First-principles data

Formula & Symmetry & Case & Method & Remark & Calculated energy band gap [eV] & lab value \\
\hline
Al$_2$Ni$_4$Ir$_2$C & P4/mmm & with the lattice vectors of Ir$_2$Ni$_4$In$_2$C & r2SCAN & - & 0.00 & - \\
WTa$_2$Hf$_3$N$_6$ & P3m1 & - & r2SCAN-L & - & 0.00 & - \\
FeCo3Pt & P21/m & +1.5% biaxial strain in the (001) plane & HSE06 & - & 0.00 & - \\
Co$_2$P & Fm-3m & - & HSE12 & - & 0.00 & - \\
V$_3$B$_4$ & Immm & under uniaxial strain of +3% in the [001] direction, other dimensions fixed & optB88-vdW & - & 0.00 & - \\
SeO$_2$Cl$_2$ & Fdd2 & - & DD-RSH-CAM & - & 6.18 & - \\
MoSnSe$_3$Te & Pm & - & PBEsol+DMFT & - & 0.00 & - \\
Ni$_2$Co$_2$GeSi & P4/mmm & with the lattice vectors of Ni$_2$Pd$_2$GeSi & PBEsol & - & 0.00 & - \\
CoAu$_7$ & Fm-3m & with the lattice vectors of Ir$_7$Co & HSE03 & - & 0.00 & - \\
BiYLa$_2$O$_4$Te$_2$ & Amm2 & - & HSE06 & - & 1.75 & - \\
ZnCdSeTe & R3m & - & r2SCAN+rVV10 & - & 0.35 & - \\
InIrF$_6$ & R-3m & - & HISS & - & 5.16 & - \\
hexagonal NiSrO$_3$ & P6$_3$/mmc & under 6 GPa pressure & TASK & - & 1.70 & - \\
GaZn$_3$Y$_4$ & R-3m & +3.6% strain applied along the [1-100] axis & mBEEF & - & 0.00 & - \\
Hg5ZnS2Te4 & P3m1 & +1% uniaxial strain along [1-100] & SOGGA & - & 0.00 & - \\
WV$_2$HfO$_{10}$ & P4 & - & PBEsol+U & - & 1.15 & - \\
RbReO4 & I41/a & - & GW (G0W0@PBE) & - & 7.22 & - \\
Bi$_2$Zn$_2$InTl & Cm & - & HSE06 & - & 0.00 & - \\
NbAs & I4$_1$md & under uniaxial strain of -2.25% in the [110] direction, other dimensions fixed & BEEF-vdW & - & 0.00 & unstrained NbAs (I41md): band gap 0 eV (metallic, no gap) \\
Sn$_3$Ta$_2$S$_6$Se$_4$ & P3m1 & under 1.5 GPa pressure & HSE06 & - & 0.00 & - \\
PbGe$_2$SSe$_2$ & Imm2 & under 2 GPa pressure & r2SCANh & - & 0.60 & - \\
NiIr$_2$ & P-3m1 & biaxially strained by +1.5% in the (11-20) plane, cell otherwise fixed & r2SCAN+rVV10 & - & 0.00 & - \\
Hf2ZrSiO8 & P-42m & on the lattice of Hf2ZrTiO8 & PBEsol & - & 3.77 & - \\
AlCo$_2$Si & Fm-3m & opposite spins on successive (001) layers & HSEsol & - & 0.00 & - \\
Zr₄GaPbC₂ & P6̄m2 & - & PBEsol & - & 0.00 & - \\
NbZrC$_2$ & P4/mmm & - & PBEsol+SOC & - & 0.00 & - \\
Cd$_2$SeTe & P4/nmm & +3% strain applied along the [100] axis & HSE06 & - & 0.00 & - \\
Ga$_2$B$_2$N$_3$As & P3m1 & - & LAK & - & 0.00 & - \\
Sc4InAl2N7 & R-3m & at 4.5 GPa & HSE06 & - & 1.78 & - \\
Ag4SnGeS6 & Cm & at 8 GPa & SOGGA & doubtful: the gap is so narrow that the bands may be crossed or inverted & 0.11 & - \\
GdCaPTe & R3m & - & HSE06+SOC & - & 0.50 & - \\
SnPtLaSi & Cmcm & - & LDA & - & 0.00 & - \\